First-principles data

SCAN+rVV10 gives WPt2 (Immm) (-2.25% uniaxial strain along [100], other dimensions held) an electronic density of states near the Fermi level (within about 0.2 eV) of 0.470 states/eV per atom, a mean Fermi speed of 6.635 10⁵ m/s, an E_strain of 15.32 meV/atom and a stress along the uniaxial loading direction (positive for tension) of -15.14 GPa.
SevenNet-l3i5 (machine-learned potential) predicts that AlB3N3As (Pm, no. 6) has an average volume per atom of 11 Å³/atom.
r2SCAN+D3(BJ)-ATM gives Zn2HfO4 (Cmmm, no. 65) a formation energy from the elements of -2.5 eV atom⁻¹.
r2SCAN+rVV10 gives AuAl (P-6m2) an electronic density of states near the Fermi level (within about 0.2 eV) of 0.282 states/eV per atom and a mean Fermi speed of 11.70 10⁵ m/s.
r2SCAN predicts that Rh2NiIn4 (I4/mmm, no. 139) has a calculated band-gap energy of 0.0 eV.
TPSS gives SrMgZnAl2 (Imm2, no. 44) a formation energy from the elements of -0.2 eV atom⁻¹.
r2SCAN predicts that GaNbO4 (I4_1md, no. 109) has an average volume per atom of 11 Å³/atom. In the lab, GaNbO4 (C2) shows a volume of 12.59 Å³/atom (diffraction).
MACE-MPA-0 (machine-learned potential) gives ZrCr2Mn (F-43m, no. 216) (in the TiCr2Mn lattice) a lowest optical phonon frequency at Γ (imaginary shown as negative) of 204.9 1/cm.
r2SCAN+rVV10 gives CrMoNi10 (I4/mmm, no. 139) (remark: doubtful: it includes the strain energy of another functional's geometry) a formation energy from the elements of 0.0 eV atom⁻¹.
vdW-DF3-opt1 gives Na2CdGeSe3S (Cm, no. 8) a formation energy from the elements of -0.7 eV atom⁻¹.
PBEsol gives SrCu2F6 (P-31m, no. 162) a C44 of 30.86 GPa, a maximum local spin moment of 0.744 Bohr magnetons, a Voigt-Reuss-Hill Poisson ratio ν_VRH of 0.426, a longitudinal acoustic velocity (polycrystalline average) of 4.456 km s⁻¹, a transverse acoustic velocity vT in polycrystalline form of 1.603 km s⁻¹ and a Debye temperature ΘD from the average sound velocity of 225.4 K.
PBEsol predicts that ordered Sc0.5In0.5N (C2/m, no. 12) (+2.4% [001] uniaxial strain, lateral dimensions fixed) has a calculated minimum direct band gap of 1.478 eV.
PBEsol+SOC gives Fe2Ga2S5 (P-3m1) (+2.4% uniaxial strain along [11-20], other dimensions held) (remark: not the ground state) an electronic density of states near the Fermi level (within about 0.2 eV) of 0.847 states/eV per atom, a maximum local spin moment of 3.277 Bohr magnetons and a magnitude of the largest atomic orbital magnetic moment of 0.115 Bohr magnetons.
LDA predicts that Y2In3Ga3N8 (P3m1, no. 156) has a harmonic mean of the directional hole effective masses of 0.382 m₀.
HSE06+BSE predicts that C (Fd-3m, no. 227) (+2.4% [111] uniaxial strain, lateral dimensions fixed) has a n(589 nm) with excitonic effects of 2.517. When unstrained C (diamond, Fd-3m) is measured, the refractive index is 2.4173 (at 589 nm, 298 K).
PBEsol gives Hf2CS (R3m, no. 160) a lowest optical phonon frequency at Γ (imaginary shown as negative) of 140.8 1/cm.